Rb4GeS4 [#215], neutral Vac_S center, 36-atom cell; HSE06@PBE; theoretical widest DOS gap near the Fermi level EF: 2.320 eV; theoretical E_gap (HOMO-LUMO): 2.320 eV
MgZn2O3 [P3m1]; DFT-LDA; theoretical widest DOS gap near the Fermi level EF: 1.450 eV; theoretical E_gap (HOMO-LUMO): 1.450 eV [measured: MgZn2O3 (alloy, P63mc): band gap = 3.99 eV (film, optical transmission)]
GaAlO3 [#1], neutral Al_Ga center (6-fold site), 30-atom cell; DFT-LDA; theoretical widest DOS gap near the Fermi level EF: 2.908 eV; theoretical E_gap (HOMO-LUMO): 2.908 eV [measured: GaAlO3 (alloy, R-3c): band gap = 6.45 eV (film, XPS energy-loss onset)]
ordered Sc0.5In0.5N [#12]; r2SCAN+rVV10; theoretical widest DOS gap near the Fermi level EF: 1.868 eV; theoretical E_gap (HOMO-LUMO): 1.868 eV
LiCaP [#157], neutral Vac_P center (next to 3 Ca and 6 Li), 27-atom cell; DFT (PBEsol); theoretical widest DOS gap near the Fermi level EF: 0.700 eV; theoretical E_gap (HOMO-LUMO): 0.000 eV
ordered NaAl0.5In0.5Si2O6 [#5]; HSE06@PBE; theoretical widest DOS gap near the Fermi level EF: 6.013 eV; theoretical E_gap (HOMO-LUMO): 6.013 eV
GaP [#166], under +0.75% of biaxial strain in the (0001) plane; PBE0@PBE; theoretical widest DOS gap near the Fermi level EF: 2.090 eV; theoretical E_gap (HOMO-LUMO): 2.090 eV [measured: unstrained GaP (phase not stated): band gap = 2.34 eV (1.6 K, donor-acceptor pair luminescence)]
Si2N2O [#36], neutral O_i center, 30-atom cell; PBE+D3; theoretical widest DOS gap near the Fermi level EF: 4.547 eV; theoretical E_gap (HOMO-LUMO): 4.547 eV
MgMnTe2 [#115]; DFT (PBE); theoretical widest DOS gap near the Fermi level EF: 1.723 eV; theoretical E_gap (HOMO-LUMO): 1.723 eV
willemite-II Si3N4 [#220], neutral Vac_N center, 28-atom cell; DFT (PBE); theoretical widest DOS gap near the Fermi level EF: 1.837 eV; theoretical E_gap (HOMO-LUMO): 0.000 eV [measured: undoped Si3N4 (amorphous): band gap = 5.0 eV (stoichiometric)]
ordered Hf0.5Zr0.5O2 [#7]; DFT (PBE); theoretical widest DOS gap near the Fermi level EF: 3.971 eV; theoretical E_gap (HOMO-LUMO): 3.971 eV
rock-salt SrO, Cl_O center, 1 in 16; AM05 (remark: doubtful: the moment doesn't fit the electron count, so bands are partly filled on this k-mesh); theoretical widest DOS gap near the Fermi level EF: 2.932 eV; theoretical E_gap (HOMO-LUMO): 0.000 eV [measured: undoped SrO (Fm-3m): band gap = 5.8 eV]
ordered AlSe0.5S0.5 [#160], neutral S_i center, 28-atom cell; HSE06@PBE; theoretical widest DOS gap near the Fermi level EF: 2.118 eV; theoretical E_gap (HOMO-LUMO): 2.118 eV
ordered Na0.5Li0.5NbO3 [#146], Ta_Nb center (site 1 of 2), 1 in 8; PBE0@PBE; theoretical widest DOS gap near the Fermi level EF: 5.823 eV; theoretical E_gap (HOMO-LUMO): 5.823 eV
ordered ZrGe0.5Si0.5O4 [#82], neutral Ge_Zr center (site 2 of 2), 24-atom cell; HSE06 hybrid DFT (remark: doubtful); theoretical widest DOS gap near the Fermi level EF: 2.918 eV
RbLaAl2As2 [#6], Sb_As center (3-fold site), 1 in 8; HSE06@PBE; theoretical widest DOS gap near the Fermi level EF: 0.590 eV; theoretical E_gap (HOMO-LUMO): 0.590 eV
Bi2O2Se [#139]; DFT (PBEsol); theoretical widest DOS gap near the Fermi level EF: 0.308 eV; theoretical E_gap (HOMO-LUMO): 0.308 eV
chalcopyrite CuGaS2, Hg_Cu center, 1 in 8; r2SCAN+rVV10; theoretical widest DOS gap near the Fermi level EF: 0.935 eV; theoretical E_gap (HOMO-LUMO): 0.000 eV [measured: undoped CuGaS2 (chalcopyrite, I-42d): band gap = 2.43 eV (direct)]
ordered Cs0.25Rb0.75H [#221], neutral Cs_i center, 32-atom cell; PBE+D3(BJ); theoretical widest DOS gap near the Fermi level EF: 2.400 eV; theoretical E_gap (HOMO-LUMO): 0.000 eV
ordered Si0.5Ge0.5 [#51], neutral Si_Ge center, 32-atom cell; HSE06@PBE; theoretical widest DOS gap near the Fermi level EF: 0.920 eV; theoretical E_gap (HOMO-LUMO): 0.920 eV [measured: Si0.5Ge0.5 (alloy, amorphous): optical gap = 1.43 eV (film, hydrogenated a-Si,Ge:H, about 50 at.% Ge, magnetron sputtered, Tauc plot)]
PbGeS3, neutral Pb vacancy in a sheet, 20-atom cell; HSE06 hybrid DFT (remark: doubtful); theoretical widest DOS gap near the Fermi level EF: 1.693 eV
P, Sb substituting for P in a sheet, 3.12% Sb; r2SCAN meta-GGA; theoretical widest DOS gap near the Fermi level EF: 2.010 eV; theoretical E_gap (HOMO-LUMO): 2.010 eV
WAsBr, P_As center in a sheet, under +2% of biaxial strain in its plane, 1 in 12; HSE06 hybrid DFT; theoretical widest DOS gap near the Fermi level EF: 1.395 eV; theoretical E_gap (HOMO-LUMO): 1.395 eV
ordered Sn0.25Si0.75 [#160]; mBJ; theoretical widest DOS gap near the Fermi level EF: 0.698 eV; theoretical E_gap (HOMO-LUMO): 0.698 eV